formula	space group	lab value	functional	volume [Å³/atom]
NbO3Rb	#160	NbO3Rb (P-1): volume = 17.27 Å³/atom (diffraction)	MACE-MPA-0 (machine-learned potential)	14.4